Computed values

## Ta5Pd2 (I4/mmm)
DFT-PBEsol results
bulk modulus B: 216 GPa

## Sr3Cu2Zn2As4 (P-3m1), (0001) biaxial strain, ε = +2.4%
DFT-PBEsol results
density of electronic states g(E) within roughly 0.4 eV on either side of the Fermi level: 0.054 states/eV per atom
ΔE vs. the undeformed cell: 11.20 meV atom⁻¹
average in-plane normal stress (+ tensile, − compressive): 3.370 GPa

## ordered InP0.8Sb0.2 (R3m)
GFN1-xTB (tight binding) results
cell volume per atom: 27.9 A^3/atom

## ordered Mg0.5Zn0.5Pd (P4/mmm), P4/mmm-ordered, unlike-pair fraction 67%
SevenNet-0 (machine-learned potential) results
remark: doubtful: the cells may differ in a second way, such as a distortion that only some of them made, so their differences needn't come from the stated change
energy relative to the Fm-3m ordering: -0.566 meV atom⁻¹

## γ-GaSe, uniaxial strain ∥ [1-100]: +1.6%
HSE06+D3 results
cell volume per atom: 25.2 A^3/atom
measured: unstrained GaSe (P63/mmc): volume 24.24 Å³/atom (diffraction)

## SrNiPt3S5O3 (Cm)
PBEsol+DMFT results
largest screened d-shell local moment in the paramagnetic phase: 1.712 μ_B
maximum instantaneous local moment of a d shell: 1.801 μ_B

## Cs4TlSb3 (Pmm2)
DFT-HSE06 results
calculated band-gap energy: 0.00 eV

## Co2PtMn (Pmmm)
DFT-PBEsol results
lattice parameter a: 2.573 angstrom
unit-cell parameter b: 3.508 angstrom
c-axis lattice parameter: 5.162 angstrom
density ρ: 13.11 g/cm^3
nearest-neighbor distance averaged over all atoms: 2.440 angstrom

## Sr3C (Cmme)
DFT-HSE06 results
cell volume per atom: 37.7 A^3/atom

## Mg2Zr4CN (P-3m1)
DFT (LDA) results
remark: doubtful: it includes the strain energy of another functional's geometry
enthalpy of formation: -0.85 eV/atom

## Sr3Bi2Te6 (R-3m)
MACE-MPA-0+D3(BJ) (machine-learned potential) results
enthalpy of formation: -1.04 eV/atom

## MnCr2Co3 (C2/m), at the lattice parameters of MnPt2Co3
HISS results
remark: doubtful: the cell isn't fully relaxed
net magnetic moment μ: 3.09 μB/atom